DFT results

With PBEsol, we obtain for orthorhombic indium monosulfide in Pnnm a bulk modulus of 33 GPa. With r²SCAN, we obtain for Y₃Rh₂Pt in P4/mmm (in the unit cell of Sc₃Rh₂Pt) a bulk modulus of 238 GPa. With CHGNet 0.3.0 (machine-learned potential), we obtain for Pb₂La₂ZnW₂O₁₂ in R3̄ a bulk modulus of 70 GPa. With r²SCAN, we obtain for manganese(II) hexafluorotitanate in P1̄ a bulk modulus of 14 GPa. With r²SCAN, we obtain for TaAgCu₄ in F4̄3m (in the unit cell of TaRhCu₄) a bulk modulus of 226 GPa. Calculations on zirconium mononitride in P6̄2m with MACE-MPA-0 (machine-learned potential) yield a bulk modulus of 207 GPa. In the lab, ZrN (Fm-3m) shows a bulk modulus of 216 GPa (single crystal, from measured single-crystal elastic constants). Calculations on Fe₃Pt₄In in Pmmm with PET-OMat-S (machine-learned potential) yield a bulk modulus of 133 GPa. With HISS, we obtain for Ta2CrRu in P4/mmm a bulk modulus of 276 GPa. With MACE-MPA-0 (machine-learned potential), we obtain for CaAl₂ZrO₆ in P4/mmm a bulk modulus of 189 GPa. With r²SCAN, we obtain for ordered MnS₀.₅Te₀.₅ in I4̄2d (remark: not the ground state) a bulk modulus of 53 GPa. With PBEsol, we obtain for Cr₃Al in Pm3̄n a bulk modulus of 227 GPa. Calculations on Ti₅Ru₃ in Im3̄m with PBEsol yield a bulk modulus of 197 GPa.